Q: What does PBE give for SnIn3Au4 (Pmm2) (ε_[001] = -1.2%, uniaxial) (remark: doubtful)?
A: The strain energy Es is 0.610 meV/atom.

Q: What does WC give for a nanosheet of CdCl2?
A: The electron affinity is 4.3 eV.

Q: What does MACE-MPA-0 (machine-learned potential) give for CoPtCu6 (P-6m2) (-0.75% biaxial strain in the (0001) plane)?
A: The strain energy Es is 1.316 meV/atom and the average in-plane stress (σxx + σyy)/2 (tensile > 0) is -2.303 GPa.

Q: What does PBE give for Cs3CoBr5 (I4/mcm) (+2% biaxial strain in the (001) plane)?
A: The (001) out-of-plane strain is -1.928 %.

Task: estimate the PBE result for GaScO3 (C2/m) (biaxial ε∥ = +2.4%, (010) plane).
Answer: strain energy Es 11.44 meV/atom and average in-plane stress (σxx + σyy)/2 (tensile > 0) 6.411 GPa

Task: estimate the HSE06@PBE result for a nanosheet of Ge2NCl.
Answer: calculated band gap 1.2 eV

Task: estimate the r2SCAN result for IrAl (P3m1) (-2% biaxial strain in the (0001) plane).
Answer: electronic DOS in a window of about ±0.2 eV centered on the Fermi energy 0.512 states/eV per atom

Task: estimate the HSE06@PBE result for SnGe2N4 (Imma) (biaxial ε∥ = -2%, (001) plane).
Answer: calculated band gap 2.2 eV

Task: estimate the HSE06@PBE result for SnSi3 (P-4m2) ([100]–[001] shear strain: +1.8%).
Answer: calculated minimum direct band gap 0.989 eV

Task: estimate the r2SCAN result for Sb4Se3SI4 (Pm) (ε_[100] = +1%, uniaxial) (remark: doubtful: it includes the strain energy of another functional's geometry).
Answer: strain energy Es -2.141 meV/atom

Q: What does PBEsol give for D022 TiAl3 (I4/mmm) (at 6 GPa)?
A: The ρ0λ within the basal plane is 13.74 10⁻¹⁶ Ω m² and the ρλ along the c-axis is 14.58 10⁻¹⁶ Ω m².

Q: What does MACE-MPA-0 (machine-learned potential) give for SnCu2S3 (Cc) (biaxial ε∥ = +0.8%, (100) plane)?
A: The mean atomic volume is 21 A^3/atom.
In the lab, unstrained SnCu2S3 (Cc) shows a volume of 20.06 Å³/atom (293 K, diffraction).

Task: estimate the PBEsol result for 2H-CuAlO2.
Answer: mean atomic volume 10 A^3/atom
In the lab, CuAlO2 (P63/mmc) shows a volume of 9.99 Å³/atom (diffraction).

Q: What does MS2 give for TaNbGe2 (Pmm2) (remark: doubtful: it includes the strain energy of another functional's geometry)?
A: The formation energy per atom is -0.3 eV per atom.

Q: What does PBEsol give for TiHfO2S2 (Cmmm)?
A: The unit-cell parameter a is 6.678 angstrom, the unit-cell parameter b is 8.650 angstrom, the c lattice constant is 3.151 angstrom, the calculated density is 5.884 g cm⁻³, the nearest-neighbor distance averaged over all atoms is 2.159 angstrom and the minimum first-shell distance around O is 1.995 angstrom.

Q: What does GW (G0W0 from PBE) give for SnGe3Se4 (Pm)?
A: The calculated band gap is 0.8 eV.

Q: What does GFN1-xTB (tight binding) give for 3C-GaP?
A: The incompressibility is 69 GPa.
When it is measured, the bulk modulus is 88.7 GPa (zincblende).

Task: estimate the PBEsol result for CaF2-type NiSi2.
Answer: mean atomic volume 13 A^3/atom
Experiment gives it a volume of 13.17 Å³/atom (diffraction).

Q: What does PBE give for TiHf2CN2 (I4/mmm) (remark: doubtful: it includes the strain energy of another functional's geometry)?
A: The formation energy per atom is -1.5 eV per atom.

Q: What does PBEsol give for Nd2O3 (P-3m1)?
A: The electronic DOS in a window of about ±0.2 eV centered on the Fermi energy is 2.505 states/eV per atom, the spin polarization near the Fermi level is 100 % and the largest atomic spin magnetic moment is 2.828 Bohr magnetons.
Experiment gives Nd2O3 (P-3m1) an ordered moment of 1.87 μB (trigonal A-type, ceramic, for Nd, 0.28 K, neutron powder diffraction).

Task: estimate the LDA result for a nanosheet of MoSSe (remark: doubtful).
Answer: electron affinity 4.0 eV

Q: What does PBE+D3(BJ) give for Ga2S2Se (P-3m1) (remark: doubtful)?
A: The nearest-neighbor distance averaged over all atoms is 2.334 angstrom and the minimum first-shell distance around Ga is 2.315 angstrom.

Q: What does MACE-MPA-0 (machine-learned potential) give for HgCdSSe (P3m1) (ε_[0001] = -0.8%, uniaxial) (remark: without LO-TO splitting)?
A: The highest optical phonon frequency at Γ is 238 cm-1.

Q: What does PBE give for HfMo2SnO8 (P-4m2)?
A: The formation energy per atom is -2.1 eV per atom.